First-principles data

Q: What does DFT-PBE give for Chevrel-phase LiMo6Se8 (space group R-3) (-4.5% biaxial strain in the (0001) plane)?
A: The electronic DOS in a window of about ±0.4 eV centered on the Fermi energy is 0.495 states/eV per atom.

Q: What does DFT (LDA) give for Hg2SeTe (space group P3m1) (on the lattice of Cd2SeTe)?
A: The B0 is 59 GPa.

Task: estimate the DFT-r2SCAN result for NbTaK2O6 (space group Fm-3m).
Answer: calculated band gap Eg 2.24 eV
In experiments on KTa0.5Nb0.5O3 (alloy), the band gap is 3.6 eV.

Q: What does DFT-PBEsol give for Mg2CdCaSe4 (space group Cm)?
A: The Debye temperature from elastic wave velocities is 172.2 K.

Task: estimate the GW (G0W0@PBEsol) result for GaAl3P4 (space group P-43m).
Answer: calculated smallest direct gap 2.166 eV

Task: estimate the DFT-PBEsol result for Ba2PSbTe6 (space group Fm-3m) (remark: doubtful: it includes the strain energy of another functional's geometry).
Answer: formation energy per atom -0.52 eV/atom

Task: estimate the DFT-r2SCAN result for TaZrC2 (space group P4/mmm).
Answer: average volume per atom 12.0 Å3/atom

Task: estimate the PET-OMat-S (machine-learned potential) result for Mg3Zn3S5Se (space group P3m1).
Answer: average volume per atom 22.2 Å3/atom

Q: What does DFT-PBEsol give for InSc2YN4 (space group I4/mmm)?
A: The unit-cell parameter a is 4.639 Å, the c-axis length is 9.205 Å, the ρ is 5.862 g/cc and the avg. NN distance rNN is 2.301 Å.

Q: What does PET-OMat-S (machine-learned potential) give for SnSi7 (space group Pm) (+1% biaxial strain in the (001) plane, other dimensions held)?
A: The strain energy per atom is 2.600 meV atom⁻¹ and the half-trace of the in-plane stress tensor (compression negative) is 1.856 GPa.

Q: What does DFT-PBEsol give for AgIn (space group C2/m)?
A: The lowest zone-centre optic mode frequency (negative when imaginary) is 65.49 cm^-1.

Q: What does DFT-PBE give for Ti3TaSi4 (space group Pmmm)?
A: The electronic DOS in a window of about ±0.2 eV centered on the Fermi energy is 0.596 states/eV per atom.

Task: estimate the DFT-PBEsol result for Ag6CdCl8 (space group Fm-3m).
Answer: formation energy per atom -0.56 eV/atom

Q: What does PET-OMat-S+D3(BJ) (machine-learned potential) give for wolframite-type WMgO4 (space group P2/c) (+1.6% biaxial strain in the (100) plane, other dimensions held)?
A: The strain energy per atom is 5.946 meV atom⁻¹ and the half-trace of the in-plane stress tensor (compression negative) is 5.123 GPa.

Q: What does optB86b-vdW give for SiGe5N8 (space group Pm) (+2.25% shear strain between [010] and [001])?
A: The calculated smallest direct gap is 2.156 eV.

Task: estimate the DFT-PBEsol result for HfOs (space group Pm-3m).
Answer: Hill-averaged Poisson ratio 0.280, longitudinal wave speed cL in a polycrystal 4.754 km/s, vt (polycrystal) 2.629 km/s and Debye temperature from elastic wave velocities 341.3 K

Q: What does PBE+D3(BJ) give for SbVBr8 (space group P2)?
A: The lowest zone-centre optic mode frequency (negative when imaginary) is -38.09 cm^-1.

Task: estimate the DFT-PBE result for Al2Ru (space group I4/mmm) (at 20 GPa).
Answer: average volume per atom 12.7 Å3/atom

Q: What does PBE+D3(BJ) give for HfS3 (space group P2_1/m)?
A: The unit-cell parameter a is 5.045 Å, the unit-cell parameter b is 3.573 Å, the c-axis length is 8.876 Å, the ρ is 5.746 g/cc, the avg. NN distance rNN is 2.333 Å and the cell angle beta (conventional cell) is 97.12 °.
In the lab, it shows a = 5.114, b = 3.608, c = 8.974 Å (monoclinic ZrSe3-type, powder XRD, on the paper's own axes) and a density of 5.7 g/cm³.

Q: What does DFT-PBEsol give for AlGaAs2 (space group Pm) (remark: doubtful: it relaxed to a cell whose proportions differ from the given one's by over 8%)?
A: The total energy with respect to the Cm-ordered phase is 0.525 meV atom⁻¹.

Q: What does DFT-PBE give for RuNb (space group Cmmm) (remark: doubtful: it includes the strain energy of another functional's geometry)?
A: The formation energy per atom is -0.04 eV/atom.

Q: What does DFT-PBE give for ReO3-type WO3 (-3% uniaxial strain along [110])?
A: The ρ is 6.937 g/cc, the avg. NN distance rNN is 1.907 Å, the minimum first-shell distance around O is 1.904 Å, the longest O bond length in the first coordination shell is 1.915 Å and the average lateral strain is 1.021 %.
In the lab, unstrained WO3 (P21/c) shows a density of 7.16 g/cm³.

Task: estimate the HSE06@PBE result for SnZn2GeO6 (space group R3) (-4.5% biaxial strain in the (0001) plane, other dimensions held).
Answer: calculated band gap Eg 3.71 eV

Task: estimate the DFT-PBEsol result for B1 NaF.
Answer: ε∞ (isotropic average) 1.895, orientationally averaged refractive index in the long-wavelength limit 1.377 and birefringence (ne − no) 0.000
Experimentally, NaF (Fm-3m) has an electronic permittivity of 1.74 and a refractive index of 1.326 (single crystal, visible).